ordered In$_{0.25}$Al$_{0.75}$As$_{0.5}$P$_{0.5}$ (Pmm2, No. 25), periodic 2/2 multilayer by CHGNet 0.3.0 (machine-learned potential) => volume 23.3 Å³/atom
TiVSi$_{2}$ (Immm, No. 71) by revTPSS (remark: doubtful: it includes the strain energy of another functional's geometry) => energy of formation -0.54 eV/atom
Mg3AsP (Cmme), 1 + 1 superlattice by PBE => hole mass (harmonic mean over directions) 0.483 m_e
AlBNAs (P-6m2) by PBE+D3(BJ) => calculated band gap 0.00 eV
Pb4TeSSe2 (P4mm), 1 + 1 superlattice by PBEsol => hole mass (harmonic mean over directions) 0.209 m_e
WSe$_{2}$, two-dimensional structure, two stacked monolayers, same orientation, selenium over hollow sites by HSE06@PBE => calculated band gap 1.89 eV
PbZrO$_{3}$ (P4mm, No. 99) by SevenNet-l3i5 (machine-learned potential) => volume 15.2 Å³/atom; vs measured: PbZrO3 (Pbam): volume 14.27 Å³/atom (100 K, diffraction)
Bi2Te2S, sheet, two layers, turned 180°, Te over S by r2SCAN+D3(BJ) => binding energy of the two layers 0.298 J/m²
MnBi$_{2}$Te$_{4}$, two-dimensional structure, double layer, interlayer rotation 180°, Te at the Bi top site by PBE+D3(BJ) => lattice constant a 4.261 Å, mean distance to the nearest neighbour 2.969 Å, height between the outermost atoms 24.53 Å, spacing of the two layers' centres 13.68 Å
anatase TiO$_{2}$ by MS2 => calculated band gap 2.51 eV; vs measured: band gap 3.28 eV (anatase, commercial powder, 9 m2/g)
rutile-type SiO$_{2}$ by PBE => volume 8.1 Å³/atom; vs measured: volume 7.77 Å³/atom (300 K, diffraction)
Y2Ag2MgSn (P3m1), 1 + 1 superlattice by vdW-DF-cx (remark: doubtful: it includes the strain energy of another functional's geometry) => energy of formation -0.39 eV/atom